Simulation summary

formula, space group, system, method, remark, result, experiment
HfTiMo2Si4, "Pm, no. 6", "neutral antisite Hf on the Ti sublattice (Hf_Ti), 32-atom simulation cell, with respect to the elemental phases", vdW-DF-cx, doubtful: it includes the strain energy of another functional's geometry, formation energy E_f -0.07 eV, -
In2Ga3AlSb6, "Cm, no. 8", -, r2SCAN, doubtful: the gap is so narrow that the bands may be inverted, conduction-band effective mass 0.03 m₀, -
In2GaSe2S, Cm, "sheet, 2 layers", SevenNet-l3i5+D3(BJ) (machine-learned potential), -, energy of cleavage 0.27 J m⁻², -
BaAg2SnS4, I222, "(010) surface, 3.6 Å film", r2SCAN, -, computed band gap 2.40 eV, "bulk BaAg2SnS4 (I222): band gap 1.77 eV (powder, UV-Vis-NIR diffuse reflectance)"
InGa2Al2P5, "Imm2, no. 44", -, SevenNet-0+D3(BJ) (machine-learned potential), -, bulk elastic modulus 82 GPa, -
BiSb3Se4Te2, -, "neutral Sb vacancy (V_Sb) (site 1 of 3) in a sheet, 20 atoms/cell", r2SCAN, doubtful, vacuum work function 5.86 eV, -
EuGe2-type calcium disilicide, -, "neutral Si vacancy (V_Si), Ca-rich limit, 27-atom supercell", AM05, doubtful: it includes the strain energy of another functional's geometry, formation energy E_f 0.45 eV, -
T′-neodymium copper oxide, -, -, MACE-MPA-0 (machine-learned potential), -, mean atomic volume 13.9 Å³ per atom, "volume 13.45 Å³/atom (20 K, diffraction)"